{"formula": "ZnSiN2", "sg": "R3m", "case": "at 10 GPa", "xc": "PET-OMAD-S+D3(BJ) (machine-learned potential)", "average volume per atom [Å³/atom]": 9.8}
{"formula": "monoclinic Ge4 Ni7 Pd1 Si4", "sg": "No. 6", "case": "(001) plane strained biaxially by +1.5%", "xc": "PBE", "longest Si–X distance (X = first-shell neighbor) [Å]": 2.682, "lattice strain Δd/d0 of the (001) planes [%]": -1.610}
{"formula": "InAlO3", "sg": "P63/mmc", "case": "+1.5% biaxial strain in the (0001) plane, other dimensions held", "xc": "PBE", "hole eff. mass (directional harmonic avg.) [m0]": 1.439}
{"formula": "β-MoSi2", "sg": "P6422", "xc": "r2SCAN", "average volume per atom [Å³/atom]": 13.4, "observed": "MoSi2 (I4/mmm): volume 13.42 Å³/atom (diffraction)"}
{"formula": "Zr2TiGeO8", "sg": "Cm", "case": "at 10 GPa", "xc": "r2SCAN", "me* [m0]": 2.20}
{"formula": "γ-TaNO", "case": "[100] axis strained uniaxially by +1.6%", "xc": "MACE-MPA-0 (machine-learned potential)", "strain energy per atom [meV per atom]": 2.429, "σ (uniaxial, tension positive) [GPa]": 3.456}
{"formula": "Au3Br2I", "sg": "I4/mmm", "xc": "PBE", "remark": "doubtful: it includes the strain energy of another functional's geometry", "enthalpy of formation [eV per atom]": 0.16}
{"formula": "tetragonal O2 Sn1 Zn1", "sg": "No. 129", "xc": "LDA", "remark": "without LO-TO splitting", "highest-frequency Γ mode without LO–TO splitting [cm⁻¹]": 606}
{"formula": "cubic Ga1 Pb1 Ti6", "sg": "No. 200", "xc": "PBE", "enthalpy of formation [eV per atom]": -0.17}
{"formula": "cubic Mn2 Ni1 Se4", "sg": "No. 227", "xc": "PBE", "remark": "doubtful", "net magnetization [Bohr magnetons per atom]": 0.85}
{"formula": "tetragonal O6 Rb1 Sc1 Ti2", "sg": "No. 121", "case": "at 10 gigapascals", "xc": "PBE+U", "theoretical direct band gap [eV]": 2.418}
{"formula": "B2 CoAl", "sg": "Pm-3m", "xc": "MACE-MPA-0 (machine-learned potential)", "average volume per atom [Å³/atom]": 11.6}
{"formula": "O1 Sn1", "case": "atomically thin sheet", "xc": "PBEsol", "electron affinity (EA) [eV]": 2.55}
{"formula": "Te-I", "xc": "PBEsol", "energy relative to the P3221 phase [meV per atom]": 0.00}
{"formula": "cubic B3 N4 Sc1", "sg": "No. 215", "case": "lattice parameters set to AlB3N4 values", "xc": "GW (G₀W₀@PBE)", "theoretical band gap [eV]": 3.91}
{"formula": "tetragonal Ba2 O6 Ta1 Ti1", "sg": "No. 123", "xc": "PBE", "average volume per atom [Å³/atom]": 13.5}
{"formula": "NaCuH2S2", "sg": "Pccm", "xc": "r2SCAN", "me* [m0]": 0.42}
{"formula": "tetragonal Ga1 La2 O6 Ti1", "sg": "No. 123", "xc": "WC", "DOS within ~0.2 eV of EF [states/eV per atom]": 0.332, "spin polarisation in the vicinity of the Fermi level [%]": 40.26, "highest spin magnetic moment among all atomic sites [Bohr magnetons]": 0.284}
{"formula": "ZrAg5Sn2", "sg": "Pmm2", "case": "+1% biaxial strain in the (100) plane", "xc": "LDA", "theoretical band gap [eV]": 0.00}
{"formula": "tetragonal Cl3 P1 Sc2", "sg": "No. 123", "xc": "PW91", "DOS within ~0.2 eV of EF [states/eV per atom]": 0.360, "shear modulus (VRH average) [GPa]": 35.44, "modulus of elasticity (Hill average) [GPa]": 89.16, "C11 [GPa]": 135.2, "C12 [GPa]": 25.82, "C13 [GPa]": 10.71}
{"formula": "PdAu", "sg": "Imma", "xc": "r2SCAN", "remark": "doubtful", "DOS within ~0.4 eV of EF [states/eV per atom]": 0.618}
{"formula": "rhombohedral ordered Sn0.5Ge0.5", "sg": "No. 166", "case": "(0001) plane strained biaxially by +2%", "xc": "GFN1-xTB (tight binding)", "strain energy per atom [meV per atom]": 5.745, "average in-plane stress (σxx + σyy)/2 (tensile > 0) [GPa]": 1.446}
{"formula": "rhombohedral Ag1 Co1", "sg": "No. 166", "xc": "PBE", "mass density [g cm⁻³]": 9.508, "mean nearest-neighbor separation [Å]": 2.718, "cell length a [Å]": 2.718, "lattice constant c [Å]": 13.66, "d_min(Ag–any atom) [Å]": 2.718}
{"formula": "rocksalt LaAs", "sg": "No. 225", "case": "[111] axis strained uniaxially by -0.5%", "xc": "revPBE+D3(BJ)", "remark": "doubtful", "DOS within ~0.2 eV of EF [states/eV per atom]": 0.115}